First-principles data

Crystal	Space group	Case	Theory	Remark	Result	experiment
CaFeO3 (calcium ferrate(IV))	No. 11	-	r²SCAN+U	-	volume 10.7 Å³/atom	-
Y4Co2Zn3	No. 10	-	DFT (r2SCAN)	-	largest atomic moment 1.25 μB; magnetisation 0.08 T; size of the spin polarisation at Fermi level 3 %; lead of parallel spins over the best other order 8 meV per magnetic atom	-
K5Ni2F11	No. 99	-	r²SCAN+U	-	net magnetic moment 0.00 μB/atom	-
Cs3As11	No. 1	NM calculation	r²SCAN+rVV10	-	volume 34.4 Å³/atom	Cs3As11 (C2/c): volume 34.78 Å³/atom (diffraction)
Ra2LuPaO6	No. 12	-	DFT (r2SCAN)	-	density 9.36 g/cm³; energy above competing phases -96 meV/atom; cohesive energy 6.66 eV/atom	-
Na2TeBr6	No. 162	-	HSEsol	-	formation energy -0.98 eV/atom	-
KAuSb	No. 194	-	r²SCAN+rVV10	-	largest atomic moment 0.08 μB; magnetisation 0.03 T; size of the spin polarisation at Fermi level 32 %; lead of parallel spins over the best other order 6.9 meV per magnetic atom	-
SrB2O3F2	No. 4	-	an optimally tuned hybrid (PBE-based)	-	tuned share of exact exchange at short range 36.5 %; spread of the Wannier function that it's tuned on 0.83 Å²	-
OsTcCl6	No. 162	-	r²SCAN+rVV10	-	largest atomic moment 1.65 μB; magnetisation 0.00 T; lead of parallel spins over the best other order -60 meV per magnetic atom	-
K2NiI2Br2	I4/mmm	-	r²SCAN linear response, Monte Carlo	-	Néel temperature by linear response 231 K	-
Rb2AgIrCl6	No. 225	-	derived from HSE06 under pressure (with r²SCAN+rVV10's cells and pressures)	-	size of the slope of the HSE06 band gap with the logarithm of the volume 0.49 eV	-
Fe2SeI4	C2	-	DFT (PBE)	-	volume 44.4 Å³/atom	-
Cs3V7O16	No. 2	-	r²SCAN+U	the magnetic order is undecided	largest atomic moment 0.72 μB; magnetisation 0.14 T	-
TlGaSe2 (thallium gallium diselenide)	No. 119	-	HSEsol	-	theoretical band gap 1.24 eV	TlGaSe2 (monoclinic, C2/c): band gap 1.95 eV (indirect)
Sr2InRuO6	No. 14	-	DFT (PBE)	-	density 6.03 g/cm³; energy above competing phases 10 meV/atom; cohesive energy 5.03 eV/atom	-
RbCa2InBr6	P21/m	-	hybrid DFT (HSE06)	-	theoretical band gap 4.36 eV	-
NiPtSe2	P42/m	-	DFT (r2SCAN)	-	bulk modulus 119 GPa	-
Li2VO2	No. 164	-	r²SCAN+rVV10	-	largest atomic moment 2.14 μB; magnetisation 0.00 T; lead of parallel spins over the best other order -229 meV per magnetic atom	-
Th2N2Se	No. 164	-	G0W0@r²SCAN	-	least direct gap by G0W0 from r2SCAN 2.56 eV; excess of the least direct gap over the band gap by G0W0 from r2SCAN 0.02 eV	-
PdPtAl	No. 62	-	DFT (PBE)	-	volume 14.8 Å³/atom	-
Na3Mn2O5	No. 1	-	r²SCAN+U	-	density 4.10 g/cm³	-
Y2ZnS4 thiospinel	-	-	DFT (r2SCAN)	-	volume 23.6 Å³/atom	-
LiV4O8	No. 119	-	r²SCAN+U	the magnetic order is undecided	largest atomic moment 1.20 μB; magnetisation 0.00 T; lead of parallel spins over the best other order -1 meV per magnetic atom	-
BaZnBiAs	No. 139	NM calculation	DFT (r2SCAN)	-	formation energy -0.78 eV/atom	-